First-principles data

Crystal & Space group & Case & Theory & Remark & top zone-centre optical mode [1/cm] & measured \\
\hline
Ta$_{10}$FeCo & I4/mmm & - & SevenNet-0 (machine-learned potential) & without LO-TO splitting & 155 & - \\
CaOsFeP$_{2}$ & I-4m2 & - & DFT-PBEsol & without LO-TO splitting & 434 & - \\
ZrPdAuPb & F-43m & - & optB88-vdW & without LO-TO splitting & 119 & - \\
SiO$_{2}$ (silicon(IV) oxide) & Ia-3d & +1.5% biaxial strain in the (111) plane, other dimensions held & DFT-PBEsol & without LO-TO splitting & 1166 & unstrained SiO2 (rutile (stishovite), P42/mnm): highest zone-centre phonon = 967 cm⁻¹ (Raman scattering) \\
AuZnInSe$_{3}$ & Cm & - & SOGGA & without LO-TO splitting & 230 & - \\
NaAlSiO$_{4}$ & I-4 & - & SevenNet-0+D3(BJ) (machine-learned potential) & without LO-TO splitting & 946 & - \\
LuGaO$_{3}$ & Imma & - & WC & without LO-TO splitting & 696 & - \\
CuAl$_{2}$PSe$_{2}$ & I-4m2 & - & SevenNet-0 (machine-learned potential) & without LO-TO splitting & 391 & - \\
U$_{2}$SbN$_{2}$ & P-3m1 & - & DFT (r2SCAN) & without LO-TO splitting & 439 & - \\
AuZn$_{5}$Ga$_{4}$ & R-3m & - & DFT-PBEsol & without LO-TO splitting & 225 & - \\
PuRu & Pm-3m & +1.6% uniaxial strain along [110] & DFT (r2SCAN) & doubtful; without LO-TO splitting & 131 & - \\
Co$_{7}$Ag & Fmm2 & - & MACE-MPA-0 (machine-learned potential) & without LO-TO splitting & 272 & - \\
VWRh10 & Imm2 & - & SevenNet-0 (machine-learned potential) & without LO-TO splitting & 207 & - \\
C$_{4}$H$_{4}$N$_{8}$ & P2$_{1}$/c & - & PET-MAD-S 1.6+D3(BJ) (machine-learned potential) & without LO-TO splitting & 3320 & - \\
Gd$_{4}$PtHg$_{2}$Ga & Pmmm & -2.25% uniaxial strain along [010], other dimensions held & SevenNet-l3i5 (machine-learned potential) & without LO-TO splitting & 135 & - \\
Cs$_{3}$RhF$_{6}$ & Fm-3m & - & PET-MAD-S 1.6 (machine-learned potential) & without LO-TO splitting & 531 & - \\
Ir$_{3}$Pd$_{5}$ & Cmmm & - & PET-MAD-S 1.6 (machine-learned potential) & without LO-TO splitting & 227 & - \\
AlGa$_{4}$PAs$_{4}$ & R3m & - & PET-MAD-S 1.6 (machine-learned potential) & without LO-TO splitting & 380 & - \\
LiNbPtZn & F-43m & - & DFT (LDA) & without LO-TO splitting & 423 & - \\
In$_{3}$GaAsSb$_{3}$ & R3m & - & DFT-PBEsol & without LO-TO splitting & 206 & - \\
LiLaSe2 & R-3m, rhombohedral & - & MACE-MPA-0+D3(BJ) (machine-learned potential) & without LO-TO splitting & 257 & - \\
Co$_{4}$FeVS$_{8}$ & R3m & - & PET-OMat-S (machine-learned potential) & without LO-TO splitting & 492 & - \\
C$_{2}$H$_{2}$Cl$_{4}$ & P2$_{1}$/c & at 2 GPa & r²SCAN+D3(BJ) & without LO-TO splitting & 3121 & - \\
LaVGeN & P4/nmm & - & PET-OMat-S (machine-learned potential) & without LO-TO splitting & 601 & - \\
LuRhH$_{6}$ & R-3m & - & PET-OMat-S (machine-learned potential) & without LO-TO splitting & 2033 & - \\
HfOS & P213 & +1.5% uniaxial strain along [001] & DFT-PBEsol & without LO-TO splitting & 596 & - \\
Co3AgCu4 & P2/m & - & EAM (force field) & without LO-TO splitting & 280 & - \\
Sr$_{2}$Ti$_{2}$Sb$_{2}$OF$_{2}$ & I4/mmm & +2.25% biaxial strain in the (001) plane & DFT (r2SCAN) & without LO-TO splitting & 383 & - \\
Mg$_{2}$V$_{2}$O$_{7}$ (magnesium pyrovanadate) & C2/m & - & SevenNet-0 (machine-learned potential) & without LO-TO splitting & 910 & - \\
La$_{2}$Ge$_{2}$Te$_{7}$ & C2/m & - & PET-OMat-S (machine-learned potential) & without LO-TO splitting & 195 & - \\
C$_{6}$H$_{8}$N$_{2}$ & P2$_{1}$/c & - & rVV10 & without LO-TO splitting & 3054 & - \\
Y$_{3}$Ru$_{2}$Sn & P4/mmm & - & PET-OMat-S (machine-learned potential) & without LO-TO splitting & 213 & - \\